Simulation summary

compound  space group  case  theory  volume per atom (PBE) [Å3/atom]  PBE formation energy [eV/atom]  experiment
BeUO₄  Cmcm  compare: mixture  GGA-PBE  12.80  -2.861  -
Rh₃PbB  Pm-3m  compare: mixture  GGA-PBE  14.72  -0.188  -
K₄PbF₆  R-3c  compare: mixture  GGA-PBE  20.98  -2.575  -
B1 yttrium monotelluride  -  compare: structure  GGA-PBE  29.33  -1.321  volume 28.57 Å³/atom (diffraction)